Calculated properties

Measurements on Ca2In (Pnma) at ambient pressure find a volume of 32.53 Å³/atom (diffraction). With r²SCAN, we obtain for Ca2In in No. 63 (under 1.5 GPa pressure) an average volume per atom of 31 A^3/atom.